Nb2GaC in R-3m
functional: r2SCAN
density of states within about 0.2 eV of the Fermi level: 0.433 states/eV per atom
mean Fermi velocity: 5.037 10⁵ m/s
Drude plasma energy (mean over directions): 4.955 eV
Drude plasma energy (in the basal plane): 4.965 eV
Drude plasma energy (along c): 4.934 eV
resistivity times mean free path, ρλ (mean over directions): 11.92 10⁻¹⁶ Ω m²

zircon-type LuO4V in I41/amd, #141
functional: HSE06
remark: doubtful: it includes the strain energy of another functional's geometry
formation energy: -3.11 eV per atom

CuSbSn2 in R3m, #160
functional: PBEsol
remark: doubtful
mean Fermi velocity: 8.636 10⁵ m/s

α-quartz O2Si
functional: r2SCAN
remark: without LO-TO splitting
highest zone-center phonon: 1167 cm⁻¹
expt.: highest zone-centre phonon = 1157 cm⁻¹ (1.5 K, infrared reflectivity fit)

AgAl4 in R-3m, #166
functional: BEEF-vdW
density of states within about 0.2 eV of the Fermi level: 0.310 states/eV per atom
Drude plasma energy (mean over directions): 8.680 eV
Drude plasma energy (in the basal plane): 8.757 eV
Drude plasma energy (along c): 8.523 eV
resistivity times mean free path, ρλ (mean over directions): 8.457 10⁻¹⁶ Ω m²
resistivity times mean free path, ρλ (in the basal plane): 8.455 10⁻¹⁶ Ω m²

GeSiTi2Zr2 in Imma, #74
functional: HSE06
density of states within about 0.4 eV of the Fermi level: 0.609 states/eV per atom
shear modulus (Hill average): 69.33 GPa
Young's modulus (Hill average): 178.7 GPa
highest zone-centre vibration of the computed cell: 354.8 cm⁻¹
energy of mixing from ZrTiSi and ZrTiGe in the P4/nmm structure: 0.295 meV/atom
Poisson's ratio (Hill average): 0.289

BaCa5O18Sr2Ta4 in P-6, #174
functional: PBEsol
bulk modulus: 97 GPa

CaCd2S4Zn in R3m, #160, on the lattice of CaCd2ZnSe4
functional: HSE06
mean distance to the nearest neighbour: 2.598 Å
mean distance from the S site to its 4 nearest neighbours: 2.662 Å

HfP2Sc in R-3m, #166
functional: PET-OMAD-S (machine-learned potential)
remark: without LO-TO splitting
highest zone-center phonon: 369 cm⁻¹

PbSn2Te4Zn in C2/m, #12
functional: r2SCAN
density of states within about 0.2 eV of the Fermi level: 0.115 states/eV per atom

AsS2Y3 in P-3m1, #164
functional: PET-OMat-S (machine-learned potential)
shear modulus (Hill average): 45.55 GPa
Young's modulus (Hill average): 116.0 GPa
elastic constant C11: 143.8 GPa
elastic constant C12: 47.20 GPa
elastic constant C13: 65.45 GPa
elastic constant C33: 123.8 GPa

SrSnP2O8 in C2/m
functional: BLYP+U
electron effective mass: 0.67 electron masses